With r²SCAN+D3(BJ), we obtain for dehydroxylated pyrophyllite (Al2Si4O11) (P-1) (+1.5% biaxial strain in the (001) plane) a volume of 13.2 Å³/atom. When unstrained Al2Si4O11 (P-1) is measured, the volume is 13.06 Å³/atom (diffraction).
With WC, we obtain for Pd2Mg3 (P-3m1) a volume of 18.5 Å³/atom.
Calculations on wurtzite BeTe (under 4 GPa) with r2SCAN yield a volume of 21.4 Å³/atom.
Calculations on Rh2AgZn3 (P4/mmm) with r2SCAN yield a volume of 14.0 Å³/atom.
Calculations on Pt2Mo-type VNi2 (Immm) (biaxial ε∥ = +0.8%, (010) plane) with MACE-MPA-0 (machine-learned potential) yield a volume of 11.6 Å³/atom. In experiments on unstrained VNi2 (Immm), the volume is 11.57 Å³/atom (diffraction).
Calculations on K2HgF5 (P4/mmm) with PET-MAD-S 1.6 (machine-learned potential) yield a volume of 19.4 Å³/atom.
With r²SCAN+rVV10, we obtain for Ba2Cu3AgO4 (C2/m) (under 3 GPa) a volume of 16.0 Å³/atom.
With r2SCAN, we obtain for Sn2Si3 (Imm2) (at 4.5 GPa) a volume of 24.1 Å³/atom.
With HSE03, we obtain for ZrTa2Rh9 (P-3m1) ([11-20] axis strained uniaxially by -2%) a volume of 14.4 Å³/atom.
With PET-MAD-S 1.6 (machine-learned potential), we obtain for Ba2SH2 (I4/mmm) a volume of 22.8 Å³/atom.
With LDA, we obtain for NaCaAsO4 (I-4) a volume of 16.7 Å³/atom. Experimentally, NaCaAsO4 (Pnma) has a volume of 14.32 Å³/atom (173 K, diffraction).
Calculations on MgHg4STe4 (I-4m2) (under 6 GPa) with LDA yield a volume of 28.7 Å³/atom.
Calculations on IrB (Cmcm) with HSEsol yield a volume of 11.0 Å³/atom.
With PBE0+SOC, we obtain for stannite Cu2CdGeSe4 (I-42m) (biaxial ε∥ = -1.2%, (001) plane) a volume of 23.1 Å³/atom.
Calculations on Pb3Zn2Se2Te3 (R3m) with PBEsol yield a volume of 33.9 Å³/atom.
With r2SCAN, we obtain for Cu3VS3Se (R3m) a volume of 20.0 Å³/atom.